Simulation summary

[GGA-PBEsol] epsilon carbide (Fe₃C), biaxially strained by -1.5% in the (0001) plane: lattice constant a = 4.513 Å, unit-cell parameter c = 4.315 Å, ρ_calc = 7.836 g cm⁻³, average nearest-neighbor distance = 1.880 Å, distance from iron to the closest atom in its first coordination shell = 1.880 Å, distance from Fe to its farthest first-shell neighbor = 1.880 Å; vs measured: unstrained Fe3C (cementite, Pnma): density 7.66 g/cm³ (specific gravity, phase in cast iron); unstrained Fe3C (ε, P6322): a = 4.77, c = 4.35 Å
[r2SCAN meta-GGA] TiTa₂Sr₃O₉ in P3̄m1, trigonal: lattice constant a = 5.649 Å, unit-cell parameter c = 6.925 Å, ρ_calc = 7.085 g cm⁻³, average nearest-neighbor distance = 2.152 Å, distance from titanium to the closest atom in its first coordination shell = 1.996 Å, distance from Ti to its farthest first-shell neighbor = 1.996 Å
[GGA-PBEsol] VF₃ (vanadium(III) fluoride) in Pm3̄m, cubic, parallel magnetic moments: lattice constant a = 3.837 Å, ρ_calc = 3.173 g cm⁻³, average nearest-neighbor distance = 1.918 Å; vs measured: VF3 (R-3c): density 3.363 g/cm³ (292 K)
[r2SCAN meta-GGA] BiIn₂Cu₃ in Amm2, orthorhombic: lattice constant a = 4.238 Å, cell parameter along the b axis = 4.238 Å, unit-cell parameter c = 13.13 Å, ρ_calc = 8.859 g cm⁻³, average nearest-neighbor distance = 2.643 Å, distance from bismuth to the closest atom in its first coordination shell = 2.859 Å
[r2SCAN meta-GGA] NiCa₂N₂ in C2/m, monoclinic: lattice constant a = 10.71 Å, cell parameter along the b axis = 4.916 Å, unit-cell parameter c = 6.788 Å, ρ_calc = 3.687 g cm⁻³, average nearest-neighbor distance = 2.043 Å, lattice parameter β (conventional cell) = 122.7 °
[r2SCAN+D3(BJ)] C₃H₆N₈ in P1̄, triclinic: lattice constant a = 6.133 Å, cell parameter along the b axis = 6.992 Å, unit-cell parameter c = 7.868 Å, ρ_calc = 1.807 g cm⁻³, average nearest-neighbor distance = 1.165 Å, distance from carbon to the closest atom in its first coordination shell = 1.306 Å
[r2SCAN meta-GGA] Cu₂W₃Ta in Cmmm, orthorhombic, -1.5% uniaxial strain parallel to [010]: lattice constant a = 3.281 Å, cell parameter along the b axis = 4.210 Å, unit-cell parameter c = 12.89 Å, ρ_calc = 16.03 g cm⁻³, average nearest-neighbor distance = 2.643 Å, distance from copper to the closest atom in its first coordination shell = 2.631 Å
[HSE06 hybrid DFT] PbTaNbO6 in P1: lattice constant a = 3.856 Å, cell parameter along the b axis = 5.367 Å, unit-cell parameter c = 7.455 Å, ρ_calc = 7.138 g cm⁻³, average nearest-neighbor distance = 1.935 Å
[rev-vdW-DF2] MoVSnS₆ in P3m1, trigonal, P = 2 GPa: lattice constant a = 3.380 Å, unit-cell parameter c = 16.70 Å, ρ_calc = 4.604 g cm⁻³, average nearest-neighbor distance = 2.447 Å, distance from molybdenum to the closest atom in its first coordination shell = 2.447 Å, distance from Mo to its farthest first-shell neighbor = 2.447 Å
[r2SCAN meta-GGA] CuAu₃ in I4/mmm, tetragonal: lattice constant a = 3.999 Å, unit-cell parameter c = 8.081 Å, ρ_calc = 16.82 g cm⁻³, average nearest-neighbor distance = 2.828 Å
[r2SCAN meta-GGA] AgCuPS4 in I-4, -1.5% biaxial strain in the (001) plane: lattice constant a = 5.832 Å, unit-cell parameter c = 8.804 Å, ρ_calc = 3.667 g cm⁻³, average nearest-neighbor distance = 2.142 Å, distance from phosphorus to the closest atom in its first coordination shell = 2.045 Å, distance from P to its farthest first-shell neighbor = 2.045 Å
[r2SCAN meta-GGA] Pt₄Rh₃ in Immm, orthorhombic, P = 8 GPa: lattice constant a = 2.724 Å, cell parameter along the b axis = 3.843 Å, unit-cell parameter c = 19.08 Å, ρ_calc = 18.11 g cm⁻³, average nearest-neighbor distance = 2.708 Å, distance from rhodium to the closest atom in its first coordination shell = 2.701 Å
[HSE06 hybrid DFT] Pb₃STe₂ in Immm, orthorhombic: lattice constant a = 4.455 Å, cell parameter along the b axis = 6.376 Å, unit-cell parameter c = 13.45 Å, ρ_calc = 7.899 g cm⁻³, average nearest-neighbor distance = 3.100 Å, distance from lead to the closest atom in its first coordination shell = 3.003 Å
[r2SCAN meta-GGA] AlGa₂As₃ in I4̄m2, tetragonal, biaxially strained by +2.4% in the (001) plane: lattice constant a = 4.109 Å, unit-cell parameter c = 16.62 Å, ρ_calc = 4.630 g cm⁻³, average nearest-neighbor distance = 2.476 Å, distance from aluminum to the closest atom in its first coordination shell = 2.473 Å, distance from Al to its farthest first-shell neighbor = 2.473 Å
[r2SCAN meta-GGA] HfTaGe in P4/nmm, at 7.5 GPa: lattice constant a = 3.777 Å, unit-cell parameter c = 7.349 Å, ρ_calc = 13.69 g cm⁻³, average nearest-neighbor distance = 2.705 Å, distance from germanium to the closest atom in its first coordination shell = 2.722 Å, distance from Ge to its farthest first-shell neighbor = 2.763 Å
[HSE06 hybrid DFT] Mg4Nb2O9 in P-3c1: lattice constant a = 5.148 Å, unit-cell parameter c = 13.98 Å, ρ_calc = 4.419 g cm⁻³, average nearest-neighbor distance = 1.954 Å; vs measured: a = 5.171 Å (Nb2Mn4O9 type)
[r2SCAN meta-GGA] Sn₂CsBr₅ in I4/mcm, tetragonal: lattice constant a = 8.566 Å, unit-cell parameter c = 15.64 Å, ρ_calc = 4.456 g cm⁻³, average nearest-neighbor distance = 2.904 Å, distance from bromine to the closest atom in its first coordination shell = 2.727 Å, distance from Br to its farthest first-shell neighbor = 3.124 Å; vs measured: a = 8.504, c = 15.299 Å (powder, 295 K, synchrotron XRD)
[HSE06 hybrid DFT] AlO (aluminum monoxide) in Imm2, orthorhombic: lattice constant a = 2.953 Å, cell parameter along the b axis = 8.275 Å, unit-cell parameter c = 4.768 Å, ρ_calc = 2.450 g cm⁻³, average nearest-neighbor distance = 1.807 Å, distance from aluminum to the closest atom in its first coordination shell = 1.807 Å
[r2SCAN meta-GGA] CaCuO2 in P21/m: lattice constant a = 3.499 Å, cell parameter along the b axis = 4.407 Å, unit-cell parameter c = 6.687 Å, ρ_calc = 4.524 g cm⁻³, average nearest-neighbor distance = 1.952 Å, lattice parameter β (conventional cell) = 105.1 °
[r2SCAN+rVV10] VHfSe₂Te₂ in P3m1, trigonal, P = 1.5 GPa: lattice constant a = 3.700 Å, unit-cell parameter c = 12.55 Å, ρ_calc = 7.173 g cm⁻³, average nearest-neighbor distance = 2.646 Å, average of the 6 shortest interatomic distances from the V site = 2.632 Å
[r2SCAN+D3(BJ)] MoHf₂S₆ in R3̄, rhombohedral, P = 2 GPa: lattice constant a = 6.066 Å, unit-cell parameter c = 16.90 Å, ρ_calc = 5.968 g cm⁻³, average nearest-neighbor distance = 2.470 Å, average of the 6 shortest interatomic distances from the Mo site = 2.458 Å
[r2SCAN meta-GGA] CuNi5Al2 in I4/mmm: lattice constant a = 5.063 Å, unit-cell parameter c = 6.905 Å, ρ_calc = 7.710 g cm⁻³, average nearest-neighbor distance = 2.487 Å
[r2SCAN meta-GGA] SnPb₃Te₄ in C2/m, monoclinic, biaxially strained by -1% in the (001) plane: lattice constant a = 15.08 Å, cell parameter along the b axis = 4.546 Å, unit-cell parameter c = 8.022 Å, ρ_calc = 7.682 g cm⁻³, average nearest-neighbor distance = 3.207 Å, distance from tellurium to the closest atom in its first coordination shell = 3.181 Å
[r2SCAN meta-GGA] Ta6FeAlGa in P-6, -0.5% uniaxial strain along [0001]: lattice constant a = 7.269 Å, unit-cell parameter c = 3.252 Å, ρ_calc = 13.82 g cm⁻³, average nearest-neighbor distance = 2.612 Å, distance from iron to the closest atom in its first coordination shell = 2.455 Å, distance from Fe to its farthest first-shell neighbor = 2.455 Å
[r2SCAN meta-GGA] SnZrS₂Se₂ in Cm, monoclinic, biaxially strained by -3% in the (010) plane: lattice constant a = 12.74 Å, cell parameter along the b axis = 7.716 Å, unit-cell parameter c = 7.284 Å, ρ_calc = 4.864 g cm⁻³, average nearest-neighbor distance = 2.576 Å, distance from tin to the closest atom in its first coordination shell = 2.615 Å
[r2SCAN+D3(BJ)] Al₂Ga₂Se₃S in P3m1, trigonal, P = 1 GPa: lattice constant a = 3.683 Å, unit-cell parameter c = 31.52 Å, ρ_calc = 4.149 g cm⁻³, average nearest-neighbor distance = 2.408 Å, distance from selenium to the closest atom in its first coordination shell = 2.419 Å, distance from Se to its farthest first-shell neighbor = 2.437 Å
[r2SCAN meta-GGA] Rb3KCu2Sb2 in Pm, -3.6% uniaxial strain along [100]: lattice constant a = 6.306 Å, cell parameter along the b axis = 6.505 Å, unit-cell parameter c = 7.221 Å, ρ_calc = 3.932 g cm⁻³, average nearest-neighbor distance = 3.051 Å, distance from potassium to the closest atom in its first coordination shell = 3.622 Å
[r2SCAN meta-GGA] Ni₂PtCoSi₄ in I4mm, tetragonal, biaxially strained by -2.4% in the (001) plane: lattice constant a = 3.572 Å, unit-cell parameter c = 14.69 Å, ρ_calc = 8.572 g cm⁻³, average nearest-neighbor distance = 2.288 Å, distance from nickel to the closest atom in its first coordination shell = 2.273 Å, distance from Ni to its farthest first-shell neighbor = 2.275 Å
[HSE06 hybrid DFT] AgGaS₂ (silver gallium sulfide) in P3m1, trigonal, +1.5% uniaxial strain parallel to [112̄0]: lattice constant a = 3.567 Å, unit-cell parameter c = 6.845 Å, ρ_calc = 5.262 g cm⁻³, average nearest-neighbor distance = 2.418 Å, distance from silver to the closest atom in its first coordination shell = 2.442 Å, distance from Ag to its farthest first-shell neighbor = 2.794 Å; vs measured: unstrained AgGaS2 (chalcopyrite, I-42d): density 4.72 g/cm³ (X-ray)
[GGA-PBEsol] LiIrSe2 in P-3m1, at 4 GPa: lattice constant a = 3.779 Å, ρ_calc = 8.876 g cm⁻³, average nearest-neighbor distance = 2.532 Å, average of the 8 shortest interatomic distances from the Ir site = 2.546 Å
[r2SCAN meta-GGA] CdPb₃Se₄ in P4/mmm, tetragonal: lattice constant a = 4.314 Å, unit-cell parameter c = 12.04 Å, ρ_calc = 7.777 g cm⁻³, average nearest-neighbor distance = 2.914 Å, distance from cadmium to the closest atom in its first coordination shell = 2.816 Å, distance from Cd to its farthest first-shell neighbor = 3.051 Å
[HSE06 hybrid DFT] AlMg₂SbN₄ in Pmn2₁, orthorhombic, +1.5% uniaxial strain parallel to [001]: lattice constant a = 6.467 Å, cell parameter along the b axis = 5.815 Å, unit-cell parameter c = 5.355 Å, ρ_calc = 4.179 g cm⁻³, average nearest-neighbor distance = 1.951 Å, distance from magnesium to the closest atom in its first coordination shell = 2.063 Å